First-principles data

With PET-MAD-S 1.6 (machine-learned potential), we obtain for orthorhombic Pd5SnAs2 (space group Immm) a formation energy of -0.38 eV per atom.
Calculations on orthorhombic FrCuO2 (space group Cmcm) with DFT-PBEsol yield a lowest optical phonon at the zone centre (negative if imaginary) of 44.53 cm⁻¹.
With DFT-r2SCAN, we obtain for Ti substituting for Ta in TaMo3 (space group P4/nmm) (1 in 8) a lattice constant a of 3.173 Å, a lattice constant c of 12.79 Å, a mean distance from the doped site to its 8 nearest neighbours of 2.780 Å and a change in volume per atom of -0.417 %.
Calculations on a (010)-oriented surface of orthorhombic Mg2Y2Cu (space group Ibam) (13.5-Å-thick slab) with DFT-r2SCAN yield a mean distance to the nearest neighbour of 2.809 Å, a distance between the film's outermost nuclei of 11.22 Å and a shortest distance between two atoms of 2.734 Å.
With PBEsol+D3, we obtain for a substitutional Sb impurity at the Te site (site 2 of 4) in rhombohedral HgZn5Te6 (space group R3) (1 out of 12) a substitution energy of 1.43 eV.
With DFT-r2SCAN, we obtain for a (100)-oriented surface of tetragonal SrScSb (space group P4/nmm) (4.5-Å-thick slab) an ionization energy of 2.92 eV.
With r²SCAN+D3(BJ), we obtain for a (11-20)-oriented surface of trigonal TiNb2Ru3 (space group P-3m1) (8.8-Å-thick slab) a work function of 4.48 eV.
Calculations on a (001)-oriented surface of monoclinic Y3Cu2Zn4 (space group C2/m) (7.6-Å-thick slab) with DFT-PBEsol yield a density of states within about 0.2 eV of the Fermi level of 0.959 states/eV per atom.
Calculations on monoclinic ruthenium oxide (space group C2/m) with DFT-PBEsol yield a density of states within about 0.2 eV of the Fermi level of 0.535 states/eV per atom.
Calculations on a neutral C interstitial in Ag7Sn (space group Fm-3m) (32-atom cell) with MS-PBEl yield a density of states within about 0.4 eV of the Fermi level of 0.267 states/eV per atom.
Calculations on a substitutional B impurity at the Be site in tetragonal BeHgS2 (space group P-4m2) (1 out of 8) with vdW-DF3-opt2 yield a computed widest gap near the Fermi level of 0.829 eV and a computed gap between filled and empty levels of 0.000 eV.
Calculations on a substitutional Co impurity at the Ru site (14-fold site) in tetragonal NbRu2RhAl2 (space group P4mm) (1 out of 8) with r²SCAN+rVV10 yield a density of states within about 0.4 eV of the Fermi level of 0.500 states/eV per atom.
With DFT-r2SCAN, we obtain for Sc substituting for Al (6-fold site) in Pt2Al3 (space group P-3m1) (1 in 18) a density of states within about 0.4 eV of the Fermi level of 0.203 states/eV per atom.
Calculations on trigonal TiTa2Mo6 (space group P-31m) with TM yield a density of states within about 0.4 eV of the Fermi level of 0.710 states/eV per atom.
Calculations on a neutral In vacancy in Sr2LaInTe4 (space group P2/m) (32-atom cell) with DFT-HSE06 yield a computed widest gap near the Fermi level of 0.561 eV and a computed gap between filled and empty levels of 0.000 eV.
In the lab, RbZn2BO3Br2 (R32) shows an optical gap of 5.79 eV (UV absorption edge). Calculations on rhombohedral RbZn2BO3Br2 (space group R32) with DFT (LDA) yield a computed widest gap near the Fermi level of 3.746 eV and a computed gap between filled and empty levels of 3.746 eV.